As measured, Cs2Ba3(P2O7)2 (P212121) has a volume of 17.60 Å³/atom (296 K, diffraction). When Cs2Ba3(P2O7)2 (space group P212121, orthorhombic) is calculated with B3LYP, the mean atomic volume is 19 Å3/atom.